Computed values

CsCu2NbTe4 (Pna21) by HSE06 => calculated band gap 1.63 eV
Mg5O6Zn (C2/m, monoclinic) by DD-r²SCANH with spin-orbit coupling => calculated band gap 7.34 eV
CaF6Mn (R-3, rhombohedral) by r²SCAN+U => calculated band gap 3.89 eV
SrGeSe2 (P21/c) by HSE06 => calculated band gap 2.01 eV
GaNdNi (Pnma, orthorhombic) by r²SCAN (remark: 4f levels left out) => calculated band gap 0.00 eV
HN8Zr10 (P-1, triclinic) by r²SCAN => calculated band gap 0.00 eV
As32Be16Ge15Sn (P-4, tetragonal) by r²SCANh => calculated band gap 1.38 eV
As3Ga4P (P-43m, cubic), start: r²SCAN by GW (G0W0@r²SCAN) => calculated band gap 1.79 eV [experiment: As3Ga4P (alloy, F-43m): band gap = 1.72 eV (film, photoluminescence)]